{"compound": "Pb5Sn5S6Te4", "space_group": "Cm", "system": "+2.4% biaxial strain in the (100) plane", "method": "DFT (PBE)", "V/N [Å³/atom]": 31.6}
{"compound": "Pt4GeSi3", "space_group": "Pm", "system": "uniaxial [100] strain of -1%", "method": "PET-OMAD-S (machine-learned potential)", "V/N [Å³/atom]": 15.2}
{"compound": "Ga5AlAs6", "space_group": "C222", "method": "MACE-MPA-0 (machine-learned potential)", "V/N [Å³/atom]": 23.6}
{"compound": "L12 Fe3Pd", "system": "AFM, alternating (111) planes", "method": "DFT (PBE)", "V/N [Å³/atom]": 12.6, "lab value": "Fe3Pd (Pm-3m): volume 13.91 Å³/atom (diffraction)"}
{"compound": "MgZn3O4", "space_group": "Cm", "method": "DFT (PBEsol)", "V/N [Å³/atom]": 11.9}
{"compound": "GeMoCSn", "space_group": "R3m", "method": "DFT (LDA)", "V/N [Å³/atom]": 17.3}
{"compound": "4H-CdTe", "method": "DFT (PBEsol)", "V/N [Å³/atom]": 33.9, "lab value": "CdTe (F-43m): volume 34.01 Å³/atom (diffraction)"}
{"compound": "HfZrTi2O8", "space_group": "P2", "system": "uniaxial [010] strain of +0.5%", "method": "PET-OMat-S (machine-learned potential)", "V/N [Å³/atom]": 11.6}
{"compound": "Li2PdAl", "space_group": "F-43m", "method": "DFT (r2SCAN)", "V/N [Å³/atom]": 14.0, "lab value": "volume 13.72 Å³/atom (diffraction)"}
{"compound": "CoFe", "space_group": "Cmmm", "system": "at 2 gigapascals", "method": "PET-OMat-S (machine-learned potential)", "V/N [Å³/atom]": 11.3, "lab value": "CoFe (Pm-3m) at ambient pressure: volume 11.66 Å³/atom (diffraction)"}
{"compound": "BaV4O8", "space_group": "C2/m", "method": "PBE+U", "V/N [Å³/atom]": 15.3}
{"compound": "KPtS6I", "space_group": "P312", "system": "-0.75% (10-10) biaxial strain", "method": "DFT (PBEsol)", "V/N [Å³/atom]": 26.6}
{"compound": "rock-salt CdO", "method": "DFT (PBE)", "V/N [Å³/atom]": 13.7, "lab value": "volume 12.94 Å³/atom (diffraction)"}
{"compound": "cubic ZnTe", "method": "PBE+D3(BJ)", "V/N [Å³/atom]": 28.2, "lab value": "volume 28.22 Å³/atom (diffraction)"}
{"compound": "Sr2HgB2O6", "space_group": "R-3m", "system": "-1% biaxial strain in the (0001) plane", "method": "DFT (PBE)", "V/N [Å³/atom]": 13.4}
{"compound": "Sn2Ge5Si", "space_group": "R3m", "system": "-3% (0001) biaxial strain", "method": "DFT (PBEsol)", "V/N [Å³/atom]": 24.2}